{"compound": "Mn2NiO3", "space_group": "P-3m1", "method": "r2SCAN", "net magnetic moment [μB/atom]": 0.00}
{"compound": "CoPtNi2Al4", "space_group": "I4/mmm", "system": "-1.5% biaxial strain in the (001) plane", "method": "r2SCAN+rVV10", "net magnetic moment [μB/atom]": 0.20}
{"compound": "LiNbO3-type MnTiO3", "method": "PBEsol+U", "net magnetic moment [μB/atom]": 0.00}
{"compound": "VHf2S6", "system": "ultrathin sheet", "method": "PBEsol", "net magnetic moment [μB/atom]": 0.11}
{"compound": "MnCo4Ni3", "space_group": "P-4m2", "system": "-3% isotropic strain within the (100) plane", "method": "PBEsol", "net magnetic moment [μB/atom]": 1.36}
{"compound": "MnAu2", "space_group": "I4/mmm", "system": "+3% (001) biaxial strain, out-of-plane dimension fixed", "method": "revPBE", "net magnetic moment [μB/atom]": 1.37, "lab value": "unstrained MnAu2 (tetragonal, I4/mmm): saturation moment per atom = 1.16 μB (in a saturating field, field-induced ferromagnetic state, extrapolated to infinite field and 0 K, magnetization)"}
{"compound": "PrBi2O4Cl", "space_group": "P4/mmm", "method": "r2SCAN", "remark": "doubtful: the cells may be in different spin or electronic states, so their differences needn't come from the stated change", "net magnetic moment [μB/atom]": 0.24}
{"compound": "NaLaCo2F8", "space_group": "I422", "method": "r2SCAN", "net magnetic moment [μB/atom]": 0.50}
{"compound": "Tl2OsCl3Br3", "space_group": "Fmm2", "system": "+2.4% isotropic strain within the (001) plane", "method": "PBEsol", "net magnetic moment [μB/atom]": 0.22}
{"compound": "TiAl", "space_group": "P-6m2", "method": "AM05", "remark": "doubtful", "net magnetic moment [μB/atom]": 0.00}
{"compound": "NaLi2NiF6", "space_group": "P2_1/c", "method": "r2SCAN", "net magnetic moment [μB/atom]": 0.30}
{"compound": "ReFe3N", "space_group": "Pm-3m", "method": "rSCAN", "net magnetic moment [μB/atom]": 1.34}
{"compound": "PtFe", "space_group": "P4/mmm", "method": "PBEsol", "net magnetic moment [μB/atom]": 1.43, "lab value": "Fe0.5Pt0.5 (alloy, Fm-3m): saturation moment per atom = 1.48 μB (4.2 K, magnetization)"}
{"compound": "CrAs", "space_group": "P6_3/mmc", "method": "optB88-vdW", "net magnetic moment [μB/atom]": 1.21, "lab value": "CrAs (zincblende, F-43m): saturation moment per atom = 1.5 μB (film, 300 K, epitaxial on GaAs(001), field in plane, SQUID magnetometry)"}
{"compound": "V2Mn2InO10", "space_group": "C2/m", "method": "PBE+U", "net magnetic moment [μB/atom]": 0.47}
{"compound": "Mn2IrCoGe2", "space_group": "P-6m2", "system": "+2% isotropic strain within the (0001) plane", "method": "r2SCAN", "net magnetic moment [μB/atom]": 1.44}
{"compound": "Ru2Co", "space_group": "C2/c", "system": "at the lattice parameters of Ru2Rh", "method": "LDA", "remark": "doubtful", "net magnetic moment [μB/atom]": 0.30}
{"compound": "MnPtAs", "space_group": "F-43m", "system": "ferromagnetic configuration", "method": "MS2", "net magnetic moment [μB/atom]": 1.36}
{"compound": "C15 ZrFe2", "system": "ε_[110] = -0.75%, uniaxial", "method": "PBE", "net magnetic moment [μB/atom]": 1.03, "lab value": "ZrFe2 (Fd-3m): net moment = 1.15 μB/atom (at 4.2 K, from the saturation magnetisation, on a single crystal)"}
{"compound": "PdCo", "space_group": "P3m1", "method": "PBE", "net magnetic moment [μB/atom]": 1.06, "lab value": "PdCo (alloy, Fm-3m): saturation moment per atom = 1.165 μB (magnetic induction)"}
{"compound": "TiBr3", "system": "ultrathin sheet, uniaxial Δa/a_0 = +0.75%, with a the shortest lattice vector", "method": "PBEsol", "net magnetic moment [μB/atom]": 0.25}
{"compound": "HfZr2VN4", "space_group": "Pmm2", "system": "at the lattice parameters of HfZr2TiN4", "method": "HSE06", "net magnetic moment [μB/atom]": 0.27}
{"compound": "YFe3Ni4O12", "space_group": "Im-3", "method": "r2SCAN", "net magnetic moment [μB/atom]": 0.25}
{"compound": "Ba2CaOsO6", "space_group": "Fm-3m", "system": "-0.5% isotropic strain within the (111) plane", "method": "PBEsol", "remark": "not the ground state", "net magnetic moment [μB/atom]": 0.17}